DFT results

According to rSCAN, cubic SrTiO3 (#221) (external pressure of 20 GPa) has an electron effective mass of 0.55 m₀. As measured, SrTiO3 (Pm-3m) has an electron mass of 1.5 mₑ (a cyclotron mass, at a low temperature, by quantum oscillations, on electron-doped single crystals). According to GGA-PBEsol, geikielite (MgTiO3) (#148) (external pressure of 6 GPa) has a calculated VBM–CBM gap of 3.68 eV. In the lab, MgTiO3 (R-3) at ambient pressure shows a band gap of 3.7 eV (298 K). According to MACE-MPA-0 (machine-learned potential), δ′-NbN (P63/mmc) (+3% uniaxial strain along [0001], other dimensions held) has a lowest Γ-point phonon frequency excluding acoustic modes (imaginary reported as negative) of 167.2 cm-1. At the rev-vdW-DF2 level, tetragonal intermetallic Cu3Ag3Sn2 (#99) (external pressure of 10 GPa) shows a near-Fermi-level density of states (DOS, window half-width ≈ 0.2 eV) of 0.287 states/eV per atom. At the MACE-MPA-0+D3(BJ) (machine-learned potential) level, Cd4ZnSe4Te (R3m) (-1% uniaxial strain along [0001]) shows a volume per atom of 28.7 Å3/atom. At the PBEsol+D3(BJ) level, orthorhombic ordered InP0.25As0.75 (#38) shows a ΔE_f of -0.13 eV/atom. At the GGA-PBE level, orthorhombic FeIrP (iron iridium phosphide) (#38) shows a magnetic moment per atom of 0.69 μ_B/atom. According to MEAM (force field), hexagonal intermetallic LiMg (#187) (biaxial ε_∥ = +1.5%, (10-10) plane) (remark: doubtful) has a volume per atom of 20.6 Å3/atom. According to PBE+D3(BJ), Li6CSe (P-6m2) (at 6 GPa) has a near-Fermi-level density of states (DOS, window half-width ≈ 0.2 eV) of 0.100 states/eV per atom. According to GGA-PBEsol, cubic Hf3N4 (hafnium nitride) (#220) has a lowest Γ-point phonon frequency excluding acoustic modes (imaginary reported as negative) of 60.72 cm-1, an orientationally averaged electronic relative permittivity ε_r,∞ of 6.601, a mean long-wavelength refractive index of 2.569 and a birefringence (n_e − n_o) of 0.000. According to LDA, a freestanding sheet of LiO4Cl has an ionisation energy of 8.06 eV. At the LDA level, orthorhombic intermetallic MnFe2PtCo8 (#25) (remark: doubtful: it includes the strain energy of another functional's geometry) shows a ΔE_f of 0.03 eV/atom. At the GGA-PBEsol level, tetragonal intermetallic MnFe2Al (#139) shows a lattice parameter a of 3.960 Å, a lattice parameter c of 5.587 Å, a crystal density of 7.340 g/cm^3, a nearest-neighbor distance averaged over all atoms of 2.423 Å, a minimum first-shell distance around Al of 2.423 Å and a d_max from Al to its first coordination shell of 2.423 Å. At the GGA-PBE level, trigonal Ba2SrTi3O9 (barium strontium titanium oxide) (#156) shows a directionally averaged hole effective mass (harmonic mean) of 1.419 m₀, a Voigt–Reuss–Hill shear modulus of 41.80 GPa, a VRH Young's modulus of 110.4 GPa, an elastic modulus C11 of 236.1 GPa and an elastic modulus C12 of 67.56 GPa. At the LAK level, a freestanding sheet of MoS3 (molybdenum sulfide) shows a conduction band minimum below the vacuum level of 5.47 eV. At the PBE0@PBE level, trigonal ordered WS1.5Te0.5 (#156) (uniaxially strained by +1% along [1-100], zero transverse strain) shows a calculated VBM–CBM gap of 1.61 eV. According to PBE+D3(BJ), monoclinic SnSSe (#12) has a volume per atom of 24.2 Å3/atom. According to r²SCAN, Co3NiSi8 (R-3m) has a near-Fermi-level density of states (DOS, window half-width ≈ 0.4 eV) of 0.247 states/eV per atom. At the RPBE level, hexagonal HfN (hafnium nitride) (#194) shows a volume per atom of 12.5 Å3/atom. Measurements on HfN (Fm-3m) find a volume of 11.53 Å³/atom (diffraction). According to r²SCAN+rVV10, cubic InP (#216) (uniaxially strained by -2% along [111]) has a directionally averaged hole effective mass (harmonic mean) of 0.182 m₀. Measurements on unstrained InP (F-43m) find a hole mass of 0.4 m_e (averaged). According to GGA-PBE, Ba3Hf3Al2O2 (P-4m2) has a near-Fermi-level density of states (DOS, window half-width ≈ 0.2 eV) of 0.531 states/eV per atom. At the HSE06@PBE level, monoclinic In2Ga3AlN6 (indium gallium aluminum nitride) (#6) (biaxial ε_∥ = +0.75%, (001) plane) shows a calculated VBM–CBM gap of 1.58 eV. According to GGA-PBEsol, tetragonal NbO2 (niobium oxide) (#141) (uniaxially strained by +3% along [001]) has a lattice parameter a of 3.994 Å, a lattice parameter c of 8.974 Å, a crystal density of 5.795 g/cm^3, a nearest-neighbor distance averaged over all atoms of 1.999 Å, a minimum first-shell distance around O of 1.999 Å and a d_max from O to its first coordination shell of 2.169 Å. Experiment gives unstrained NbO2 (I41/a) a density of 5980 kg/m³, or 5.98 g/cm³. According to GFN1-xTB (tight binding), rhombohedral C (#166) (biaxial ε_∥ = -3%, (0001) plane) has a volume per atom of 8.2 Å3/atom. Experiment gives unstrained C (Fd-3m) a volume of 5.67 Å³/atom (293 K, diffraction).